Calculated properties

Formula & Symmetry & Theory & Average volume per atom [Å³ per atom] & experimental value \\
\hline
Pt$_{4}$Hf$_{3}$ScGe$_{4}$ & P$\bar{4}$3m & DFT (LDA) & 18.6 & - \\
Ni4Ga3Ge4 & R-3m & DFT (LDA) & 13.9 & - \\
Zr19N20 & P21/m & DFT-r2SCAN & 12.3 & - \\
indium monotelluride & Fm$\bar{3}$m & r2SCAN+rVV10 & 29.6 & volume 29.22 Å³/atom (diffraction) \\